DFT results

Task: estimate the HSE06@PBE result for SnSi5C6 (P3m1) (+2% uniaxial strain along [0001], other dimensions held).
Answer: theoretical min. direct gap 3.143 eV

Task: estimate the GGA-PBEsol result for Al3 As4 In2 Sb1 (R3m) (+1.6% uniaxial strain along [11-20]).
Answer: theoretical min. direct gap 0.190 eV

Task: estimate the LDA result for Ge5SiN8 (I-4) (-2.4% biaxial strain in the (001) plane).
Answer: theoretical min. direct gap 2.704 eV

Task: estimate the GW (G₀W₀@PBE) result for Cd1 S1 Se1 Zn1 (P3m1) (+2% biaxial strain in the (0001) plane).
Answer: theoretical min. direct gap 1.309 eV
Experimentally, Cd0.5Zn0.5S0.5Se0.5 (wurtzite, P63mc) has a band gap of 2.43 eV (film, 300 K, optical transmission).

Q: What does GW (G₀W₀@PBEsol) give for ordered Mg0.25Zn0.75O (Amm2)?
A: The theoretical min. direct gap is 2.514 eV.
When Mg0.25Zn0.75O (alloy, P63mc) is measured, the band gap is 3.83 eV (film, optical absorption).

Task: estimate the GGA-PBE result for In2GaP3 (Imm2) (+1.5% uniaxial strain along [100], other dimensions held).
Answer: theoretical min. direct gap 0.972 eV

Q: What does PBE+D4 give for Bi1 Sb1 Te3 (R3m) (remark: doubtful: the gap is so narrow that the bands may be crossed or inverted)?
A: The theoretical min. direct gap is 0.078 eV.

Q: What does LAK give for ordered Si0.5Sn0.5 (Imm2) (remark: doubtful: the gap is so narrow that the bands may be crossed or inverted)?
A: The theoretical min. direct gap is 0.086 eV.